First-principles data

Ga2AlN3 in P3m1, [1-100], [0001] shear strain component = +2.25% by PBE => theoretical bandgap 2.12 eV; vs experiment: Ga2AlN3 (alloy, P63mc): band gap 4.09 eV (film, photoluminescence peak)
SnSiO4 in P-421m, +1.5% biaxial strain in the (001) plane, other dimensions held by HSE06@PBE => theoretical bandgap 3.34 eV